{"formula": "Co3Nb3GeSi2", "sg": "#174", "case": "gallium at the silicon position (Ga_Si) (next to 3 Co and 6 Nb), with 25% gallium", "xc": "LAK", "electronic DOS in a window of about ±0.4 eV centered on the Fermi energy [states/eV per atom]": 0.611, "spin polarization near the Fermi level [%]": -4.49, "total spin moment m_s of the cell [μB]": 9.613, "largest single-site spin moment (m_max) [μB]": 1.411}
{"formula": "GaHf3C2", "sg": "#194", "case": "neutral nitrogen interstitial defect (N_i), cell size N_atoms = 36", "xc": "r2SCAN+SOC", "electronic DOS in a window of about ±0.4 eV centered on the Fermi energy [states/eV per atom]": 0.235}
{"formula": "Zr2HfS6", "sg": "#148", "xc": "HSE06+D3", "calculated energy gap [eV]": 1.87}
{"formula": "α′-Ag3In", "sg": "Pm-3m", "case": "Ni substituting for Ag, 1 in 24", "xc": "DFT-HSE06", "substitutional energy [eV]": 0.40}
{"formula": "cubic Laves phase Fe2Yb", "xc": "DFT-PBEsol", "remark": "doubtful", "electronic DOS in a window of about ±0.4 eV centered on the Fermi energy [states/eV per atom]": 1.071}
{"formula": "LaCaN4", "sg": "#5", "case": "neutral hydrogen interstitial defect (H_i), 24-site supercell, all Δμ = 0 relative to the elemental phases", "xc": "r2SCAN+SOC", "remark": "doubtful: it includes the strain energy of another functional's geometry", "ΔE_f [eV]": 0.66}
{"formula": "magnesium telluride", "sg": "#166", "case": "2D form, layer number N = 1", "xc": "HSEsol", "electron affinity [eV]": 2.87}
{"formula": "GaIn4As5(1 0 0) surface", "sg": "#82", "case": "film thickness 14.2 Å", "xc": "HISS", "calculated energy gap [eV]": 1.44, "measured": "In0.8Ga0.2As (alloy, zinc blende, F-43m): band gap = 0.55 eV (film, 77 K, photoluminescence)"}
{"formula": "W4V5Nb(1 1 0) surface", "sg": "#123", "case": "film thickness 4.3 Å", "xc": "DFT-r2SCAN", "mean NN distance [angstrom]": 2.503, "height difference between the highest and lowest nuclei in the film [angstrom]": 2.119, "smallest interatomic separation [angstrom]": 2.460}
{"formula": "HfTlSe2Cl(1 0 0) surface", "sg": "#11", "case": "film thickness 8.2 Å", "xc": "DFT-r2SCAN", "calculated minimum direct band gap [eV]": 1.939}
{"formula": "AuYLaSi3", "sg": "#69", "case": "neutral interstitial silicon (Si_i), cell size N_atoms = 24", "xc": "HISS+SOC", "electronic DOS in a window of about ±0.4 eV centered on the Fermi energy [states/eV per atom]": 0.228}
{"formula": "MnZrBa2O6", "sg": "#225", "xc": "DFT-r2SCAN", "remark": "not the ground state; doubtful", "m_e* [mₑ]": 0.50}
{"formula": "Cs2Pb2STe2", "sg": "C2/m", "xc": "DFT-PBEsol", "formation energy per atom [eV per atom]": -0.69}
{"formula": "Er2Mg", "sg": "#139", "xc": "MACE-MPA-0 (machine-learned potential)", "atomic volume [Å³ per atom]": 28.1}
{"formula": "SrCuBiSe3", "sg": "P21/m", "case": "(010) surface, 8.2 Å film", "xc": "DFT-HSE06", "mean NN distance [angstrom]": 2.638, "height difference between the highest and lowest nuclei in the film [angstrom]": 6.893, "smallest interatomic separation [angstrom]": 2.385}
{"formula": "FeMn5", "sg": "#187", "xc": "RPA@PBEsol", "remark": "doubtful: it includes the strain energy of another functional's geometry", "mixing energy relative to Fe and Mn in the P6/mmm structure [meV atom⁻¹]": -4.324}